Simulation summary

[r²SCAN] rock salt barium selenide in No. 225: atomic volume = 37 Å³/atom [observed: volume 35.94 Å³/atom (diffraction)]
[PET-MAD-S 1.6 (machine-learned potential)] TiRhAl2 in P3m1: atomic volume = 15 Å³/atom
[r²SCAN] rock-salt ScSe in Fm-3m, +1.5% uniaxial strain along [110]: atomic volume = 20 Å³/atom [observed: unstrained ScSe (Fm-3m): volume 20.09 Å³/atom (diffraction)]
[PET-MAD-S 1.6 (machine-learned potential)] AlB2-type tantalum diboride in No. 191: atomic volume = 9 Å³/atom [observed: volume 8.81 Å³/atom (diffraction)]
[revPBE+D3(BJ)+SOC] B2PSb in R3m, +3% biaxial strain in the (0001) plane: atomic volume = 15 Å³/atom
[PET-OMAD-S (machine-learned potential)] B8P7N in No. 156: atomic volume = 11 Å³/atom
[spline MEAM (force field)] bcc tantalum metal, +2% biaxial strain in the (001) plane: atomic volume = 19 Å³/atom [observed: unstrained Ta (Im-3m): volume 18.01 Å³/atom (diffraction)]
[EAM (force field)] Al5Co in No. 10: atomic volume = 16 Å³/atom
[DFT-LDA] GaAl2N3 in P3m1: atomic volume = 11 Å³/atom
[PET-MAD-S 1.6 (machine-learned potential)] TiHfCAs in P3m1: atomic volume = 15 Å³/atom
[rev-vdW-DF2] TaSiC2 in P3m1: atomic volume = 12 Å³/atom
[GGA-PBE] B2NAs in No. 115: atomic volume = 10 Å³/atom
[PET-OMat-S+D3(BJ) (machine-learned potential)] ZnCsPS4 in No. 82: atomic volume = 29 Å³/atom
[GGA-PBEsol] wurtzite cadmium(II) sulfide: atomic volume = 25 Å³/atom [observed: volume 25.12 Å³/atom (diffraction)]
[PET-OMAD-S (machine-learned potential)] TaNb2C3 in No. 164: atomic volume = 11 Å³/atom
[GGA-PBEsol] cubic boron arsenide, at 6 GPa: atomic volume = 13 Å³/atom [observed: BAs (F-43m) at ambient pressure: volume 13.63 Å³/atom (diffraction)]
[GGA-PBEsol] Mg2SiO4 in Fd-3m, +0.8% biaxial strain in the (001) plane: atomic volume = 10 Å³/atom [observed: unstrained Mg2SiO4 (Fd-3m): volume 9.36 Å³/atom (diffraction)]
[GGA-PBEsol] Al4P3N in No. 160: atomic volume = 18 Å³/atom
[PET-MAD-S 1.6 (machine-learned potential)] IrCu2Nb in No. 123: atomic volume = 14 Å³/atom
[DFT-LDA] AlB2-type niobium diboride in No. 191, at 4 GPa: atomic volume = 9 Å³/atom
[r²SCAN] Cu2InSb in No. 187: atomic volume = 19 Å³/atom
[PET-OMAD-S (machine-learned potential)] In4P3Bi in P-43m: atomic volume = 28 Å³/atom
[PET-OMAD-S (machine-learned potential)] Al4CuIr in No. 97: atomic volume = 15 Å³/atom
[PET-MAD-S 1.6 (machine-learned potential)] rock-salt ScS in Fm-3m, +2.25% uniaxial strain along [110]: atomic volume = 18 Å³/atom [observed: unstrained ScS (Fm-3m): volume 17.23 Å³/atom (diffraction)]
[DFT-LDA] AlBN2 in No. 8, +0.5% biaxial strain in the (001) plane: atomic volume = 9 Å³/atom
[r²SCAN] NbTiCN in P3m1: atomic volume = 11 Å³/atom
[SCAN] zinc blende gallium(III) phosphide in No. 216, +1.2% biaxial strain in the (001) plane: atomic volume = 21 Å³/atom [observed: unstrained GaP (F-43m): volume 20.24 Å³/atom (diffraction)]
[GGA-PBEsol] Li8SeO3 in No. 221: atomic volume = 10 Å³/atom
[GGA-PBEsol] NiAs-type scandium monotelluride in No. 194, +1.2% uniaxial strain along [0001]: atomic volume = 25 Å³/atom
[DFT-LDA] InCuPd2 in No. 156: atomic volume = 15 Å³/atom
[GGA-PBEsol] rock salt scandium antimonide, at 3 GPa: atomic volume = 24 Å³/atom [observed: ScSb (Fm-3m) at ambient pressure: volume 24.87 Å³/atom (diffraction)]
[SCAN] rock salt rubidium chloride, at 1 GPa: atomic volume = 34 Å³/atom [observed: RbCl (Fm-3m) at ambient pressure: volume 35.63 Å³/atom (diffraction)]